Calculated properties

At the rev-vdW-DF2 level, Na2IrO3 in C2/m shows a lattice parameter a of 5.495 Å, a lattice constant b of 9.484 Å, a cell length c of 5.574 Å and a β of 109.53 degrees. Experiment gives Na2IrO3 (C2/m) a = 5.427, b = 9.395, c = 5.614 Å (monoclinic honeycomb, single crystal, x-ray diffraction, on the paper's own axes).
According to PBE+D3, hexagonal Laves phase GdRu2 has a lattice parameter a of 5.229 Å and a cell length c of 8.867 Å. In the lab, GdRu2 (P63/mmc) shows a = 5.276, c = 8.904 Å (MgZn2 type (C14)).
At the B3LYP level, Ti2GeC MAX phase shows a lattice parameter a of 3.105 Å and a cell length c of 12.994 Å. When Ti2GeC (P63/mmc) is measured, a = 3.078, c = 12.934 Å (298 K).
At the r2SCAN0 level, Nb2AlC MAX phase in P63/mmc (remark: the same as without the splitting, since it is a metal in r²SCAN0) shows a highest phonon frequency as q → 0 including the nonanalytic term of 661 1/cm.
According to BEEF-vdW, CuSCN in Pbca has an average volume per atom of 17.4 Å³/atom. Measurements on it find a volume of 16.53 Å³/atom (diffraction).
According to DFT-r2SCAN, NaI in Fm-3m has a static dielectric constant of 7.0. In experiments on it, the static permittivity is 7.28 (NaCl structure, 288 K, at 1 MHz).
At the r2SCAN0 level, Fe2P-type Pd2Si shows a Debye temperature (ΘD) of 328 K. As measured, Pd2Si (P-62m) has a Debye temperature of 337 K (calorimetric, low-temperature specific heat).
According to vdW-DF3-opt2, hexagonal Ce3Ga3Ge2O10S3 in P-62c has a spin moment at the Ce site of 0.92 μ_B.
According to vdW-DF3-opt2, cubic NbC has an average volume per atom of 11.2 Å³/atom. As measured, NbC (Fm-3m) has a volume of 11.16 Å³/atom (diffraction).
At the DFT (LDA) level, tetragonal Na2Ti2As2O in I4/mmm shows an average volume per atom of 16.9 Å³/atom.
At the revPBE level, rock-salt LaSb in Fm-3m shows a ΔEf of -1.28 eV/atom. Measurements on it find a formation enthalpy of -70.8 kcal/mol (NaCl type).
At the PBEsol-1/2 level, tetragonal TlInTe2 (on the r2SCAN+rVV10 structure) shows a calculated energy band gap of 1.36 eV. In the lab, it shows a band gap of 0.86 eV (indirect).
At the r2SCANh level, Li2TiGeO5 in P4/nmm shows a ΔEf of -2.55 eV/atom.
According to optB86b-vdW, marcasite-type FeSe2 in Pnnm has a longitudinal sound velocity of 5.94 km s⁻¹, a S-wave velocity VS of 3.65 km s⁻¹ and a Debye temperature (ΘD) of 469 K. Measurements on it find a Debye temperature of 366 K (calorimetric, low-temperature limit).
According to MACE-MPA-0 (a learned potential that was trained on PBE), at its own relaxed structure and not DFT's, tetragonal V5Ge3 (vanadium germanide) in I4/mcm has a ΔEf of -0.35 eV/atom. As measured, V5Ge3 (I4/mcm) has a formation enthalpy of -331.8 kJ/mol, or -0.4299 eV/atom (tetragonal, 298 K).
According to r2SCAN+D3, Mn3B4 in Immm has a lattice parameter a of 2.934 Å, a lattice constant b of 2.987 Å and a cell length c of 12.832 Å. Experiment gives it a = 2.96, b = 3.032, c = 12.86 Å (diffraction, on the paper's own axes).